According to PBE, a freestanding sheet of As2 Bi2 Sb2 Se2 Te7 has a lattice parameter along the a axis of 4.208 Å, a unit cell dimension b of 11.21 Å and a thickness between the outermost atoms of 7.405 Å. According to PBE, As1 Ga1 In1 Sb1 (R3m) has a lattice parameter along the a axis of 4.385 Å, a unit-cell edge length c of 21.67 Å, a ρ_calc of 5.264 g/cc, a mean distance to the closest neighbouring atom of 2.654 Å and a shortest nearest-neighbor distance of 2.629 Å. At the rev-vdW-DF2 level, a Ta-for-Mo substitution (next to 6 Se) in Mo1 S1 Se1 (P-6m2) (substituted fraction x = 1/8) shows a lattice parameter along the a axis of 3.251 Å, a unit-cell edge length c of 12.61 Å, an average of the 6 shortest interatomic distances from the doping site of 2.558 Å and a ΔV_atom/V_atom of 0.656 %. At the PBEsol level, Se substituting for S in CdAl2S4 (I41/amd) (1 in 16) shows a lattice parameter along the a axis of 7.277 Å, a unit-cell edge length c of 10.28 Å, an average of the 4 shortest interatomic distances from the doping site of 2.532 Å and a ΔV_atom/V_atom of 1.036 %. At the PBE level, a film, in (110) orientation, of Sn (with a thickness of about 10 Å) shows a lattice parameter along the a axis of 3.220 Å, a unit cell dimension b of 8.364 Å, a mean distance to the closest neighbouring atom of 3.006 Å and a thickness between the outermost atoms of 8.201 Å. At the LDA level, a P-for-O substitution (4-fold site) in Na2 O3 Si1 (Cmc2_1) (substituted fraction x = 1/18) shows a lattice parameter along the a axis of 10.35 Å, a unit cell dimension b of 6.050 Å, a unit-cell edge length c of 4.979 Å, an average of the 2 shortest interatomic distances from the doping site of 2.177 Å and a ΔV_atom/V_atom of 5.538 %. At the PBE level, a Se-for-Sb substitution in zinc-blende GaSb (F-43m) (with 25% selenium) shows a lattice parameter along the a axis of 6.199 Å, an average of the 4 shortest interatomic distances from the doping site of 2.656 Å and a ΔV_atom/V_atom of -0.748 %. According to PBEsol, a P-for-C substitution in Al2 C1 N1 Zr4 (P-3m1) (substituted fraction x = 1/4) has a lattice parameter along the a axis of 3.297 Å, a unit-cell edge length c of 14.35 Å, an average of the 6 shortest interatomic distances from the doping site of 2.427 Å and a ΔV_atom/V_atom of 2.027 %. At the PBEsol level, Sc2InAlN4 (R-3m) shows a lattice parameter along the a axis of 3.145 Å and a unit-cell edge length c of 30.36 Å. According to rev-vdW-DF2, a Sb-for-Se substitution (site 1 of 2) in Mo1 S4 Se4 W3 (Pmm2) (substituted fraction x = 1/8) has a lattice parameter along the a axis of 3.233 Å, a unit cell dimension b of 12.94 Å, a unit-cell edge length c of 5.601 Å, an average of the 3 shortest interatomic distances from the doping site of 2.787 Å and a ΔV_atom/V_atom of 1.609 %. According to PBEsol, a freestanding sheet of S8 Si1 Sn3 has a lattice parameter along the a axis of 6.150 Å, a unit cell dimension b of 7.114 Å and a thickness between the outermost atoms of 2.981 Å. According to LDA, Ga1 In5 P6 (Pm) has a lattice parameter along the a axis of 7.049 Å, a unit cell dimension b of 4.065 Å and a unit-cell edge length c of 9.959 Å. At the PBEsol level, Mg2AsBr (P-6m2) shows a lattice parameter along the a axis of 4.670 Å, a unit-cell edge length c of 5.430 Å, a ρ_calc of 3.294 g/cc, a mean distance to the closest neighbouring atom of 2.696 Å and an average bond length from As to its 5 closest atoms of 2.704 Å. According to PBEsol, C2 Mn1 Nb4 S4 (P2/m) has a lattice parameter along the a axis of 5.651 Å, a unit cell dimension b of 3.260 Å, a unit-cell edge length c of 8.499 Å and a conventional unit cell angle β of 102.6 °. At the PBE level, a Ga-for-Sn substitution in C5 Si4 Sn1 (P3m1) (substituted fraction x = 1/7) shows a lattice parameter along the a axis of 3.178 Å, a unit-cell edge length c of 13.13 Å, an average of the 4 shortest interatomic distances from the doping site of 2.002 Å and a ΔV_atom/V_atom of -1.019 %. At the PBEsol level, CoNi3Si4 (Pm) (under +2% of biaxial strain in the (100) plane (on the ordered crystal's own axes)) shows a lattice parameter along the a axis of 5.041 Å, a unit cell dimension b of 3.304 Å and a unit-cell edge length c of 5.738 Å. At the r²SCAN level, a H-for-N substitution (next to 2 Nb and 4 Ti) in N4 Nb1 Ti2 V1 (Pmmm) (with 6.25% hydrogen) shows a lattice parameter along the a axis of 3.005 Å, a unit cell dimension b of 4.242 Å, a unit-cell edge length c of 6.013 Å, an average of the 6 shortest interatomic distances from the doping site of 2.113 Å and a ΔV_atom/V_atom of -0.656 %. As measured, BaFe2As2 (I4/mmm) has a = 3.962, c = 13.017 Å (tetragonal ThCr2Si2-type, powder, 297 K, X-ray diffraction). At the PBE level, tetragonal BaFe2As2 (I4/mmm) (remark: doubtful) shows a lattice parameter along the a axis of 3.972 Å and a unit-cell edge length c of 12.65 Å. According to r²SCAN, O5 Ti1 W1 (Pmn2_1) has a lattice parameter along the a axis of 3.775 Å, a unit cell dimension b of 3.895 Å and a unit-cell edge length c of 12.53 Å. At the PBEsol level, TlAsCl4 (Cmmm) shows a lattice parameter along the a axis of 9.627 Å, a unit cell dimension b of 9.786 Å, a unit-cell edge length c of 3.764 Å, a ρ_calc of 3.944 g/cc, a mean distance to the closest neighbouring atom of 2.570 Å and an average bond length from As to its 6 closest atoms of 2.507 Å. At the PBEsol level, Ge1 Ru1 Ti1 (P4/nmm) shows a lattice parameter along the a axis of 3.945 Å and a unit-cell edge length c of 6.061 Å. At the LDA level, a Zn-for-Ga substitution in Al1 Ga1 N2 (P3m1) (substituted fraction x = 1/9) shows a lattice parameter along the a axis of 3.120 Å, a unit-cell edge length c of 5.084 Å, an average of the 4 shortest interatomic distances from the doping site of 1.981 Å and a ΔV_atom/V_atom of 0.210 %. According to PBEsol, a Sn-for-Al substitution (6-fold site) in Al3 O6 Sc1 (P-3m1) (with 16.7% tin) has a lattice parameter along the a axis of 3.185 Å, a unit-cell edge length c of 11.78 Å, an average of the 6 shortest interatomic distances from the doping site of 2.228 Å and a ΔV_atom/V_atom of 6.314 %. At the PBE+D3(BJ) level, Hf1 S3 Se1 Sn1 (Cm) shows a lattice parameter along the a axis of 13.21 Å, a unit cell dimension b of 3.667 Å, a unit-cell edge length c of 6.447 Å, a ρ_calc of 5.664 g/cc, a mean distance to the closest neighbouring atom of 2.574 Å and a conventional unit cell angle β of 117.5 °.